compound & space group & case & measured & theory & remark & result \\
\hline
Y2ScBN4 & I4/mmm & - & - & SevenNet-l3i5 (machine-learned potential) & without LO-TO splitting & highest optical phonon frequency at Γ 672 cm^-1 \\
Fe5Co3 & C2/m & +1.2% biaxial strain in the (001) plane & - & DFT-PBEsol & - & electronic density of states near the Fermi level (within about 0.2 eV) 0.718 states/eV per atom; DOS spin polarization near E_F -44.77 %; max. atomic spin moment m_s 2.547 μB; avg. in-plane stress (+ = tension) 4.656 GPa \\
indium gallium antimonide In2GaSb3 & Imm2, No. 44 & lattice fixed to that of In2AlSb3 & - & PET-OMat-S (machine-learned potential) & - & bulk elastic modulus 38 GPa \\
CsCl-type LaHg & Pm-3m & - & - & MACE-MPA-0 (machine-learned potential) & - & ΔE_f -0.51 eV/atom \\
Ti2TaNbCo8 intermetallic & R3m, No. 160 & uniaxially strained by +4.5% along [11-20] & - & DFT-PBEsol & - & volume 12.2 Å³ per atom \\
indium gallium aluminum nitride InGa3Al2N6 & P-4m2, No. 115 & (001) biaxial strain, ε = +1.5% & - & HSE06@PBE & - & calculated bandgap 2.46 eV \\
Sn2GeTe3 & P-3m1 & +1.2% uniaxial strain along [1-100] & - & PET-OMAD-S (machine-learned potential) & - & volume 29.2 Å³ per atom \\
lithium aluminum hafnium oxide LiAlHf2O6 & P4/mmm, No. 123 & - & - & DFT-r2SCAN & - & volume 12.8 Å³ per atom \\
Al3PAsSb & Cm, No. 8 & - & - & GW (G0W0@PBE) & - & calculated min. direct gap 1.617 eV \\
magnesium tin nitride & P3m1, No. 156 & lattice fixed to that of MgGeN2 & unstrained MgSnN2 (alloy, Fm-3m): band gap 2.3 eV & PBE+D3(BJ) & - & calculated bandgap 0.31 eV \\
SnSi3Ge4 & Pmm2, No. 25 & (001) biaxial strain, ε = -1.5% & - & GFN1-xTB (tight binding) & doubtful: the gap is so narrow that the bands may be crossed or inverted & calculated min. direct gap 0.452 eV \\
TaNbO5 & Pmc21 & -2.25% biaxial strain in the (001) plane & - & DFT-r2SCAN & - & total energy per atom referenced to zero strain 5.914 meV per atom; avg. in-plane stress (+ = tension) -2.161 GPa \\
rubidium bromide & Pm-3m, No. 221 & (001) biaxial strain, ε = +1% & unstrained RbBr (Fm-3m): electronic permittivity 2.33; unstrained RbBr (rocksalt, Fm-3m): refractive index 1.55 (single crystal) & PBEsol+D3(BJ) & - & average ε_∞ 3.092; mean long-wavelength refractive index 1.758; birefringence Δn (n_e − n_o) 0.000 \\
barium lanthanum niobium oxide Ba2LaNbO6 & C2/m, No. 12 & (001)-plane biaxial strain: -3.6%, cell clamped out of plane & - & DFT-PBEsol & - & ⟨d_NN⟩ 2.129 Å; minimum first-shell coordination distance d_min of Ba 2.589 Å; distance from Ba to its farthest first-shell neighbor 2.678 Å \\
MgCu4Sn & F-43m & -0.75% uniaxial strain along [110] & - & PET-OMAD-S (machine-learned potential) & - & total energy per atom referenced to zero strain 0.350 meV per atom; σ (uniaxial, tension positive) -1.084 GPa \\
Na5Cl4Br & R-3m, No. 166 & - & - & DFT-PBEsol & - & calculated min. direct gap 4.151 eV \\
strontium yttrium indium selenide Sr2YInSe5 & Cmc2_1, No. 36 & lattice fixed to that of Ba2YInSe5 & - & DFT-r2SCAN & - & calculated min. direct gap 1.666 eV \\
fcc Ir & Fm-3m & - & a = 3.84 Å (fcc, 298 K), density 22.65 g/cm³ (fcc, 0 K) & DFT-r2SCAN & - & lattice constant a 3.852 Å; calculated density 22.33 g/cc; ⟨d_NN⟩ 2.724 Å; minimum first-shell coordination distance d_min of Ir 2.724 Å; distance from Ir to its farthest first-shell neighbor 2.724 Å \\
Fe2SSe & - & 2D sheet & - & PBE0 & doubtful: the k-mesh, or the interpolation on it, may be too coarse & work function Φ 4.65 eV \\
AgAl intermetallic & P-6m2, No. 187 & - & - & DFT-r2SCAN & - & lowest optical-branch frequency at the BZ center (negative for an imaginary mode) 130.5 cm^-1 \\
hafnium oxide & Pca2_1, No. 29 & at a pressure of 5 GPa & HfO2 (P21/c) at ambient pressure: volume 11.53 Å³/atom (diffraction) & DFT-PBEsol & - & volume 10.7 Å³ per atom \\
indium scandium oxide InScO3 & Pm-3m, No. 221 & - & - & DFT-PBE & - & ΔE_f -1.78 eV/atom \\
barium nickel aluminum oxide BaNi2Al2O7 & P-1, No. 2 & - & - & PBE+U & - & net spin moment 0.00 μB/atom \\
tantalum aluminum nitride TaAlN2 & P-6, No. 174 & - & - & DFT-PBEsol & - & calculated bandgap 0.00 eV \\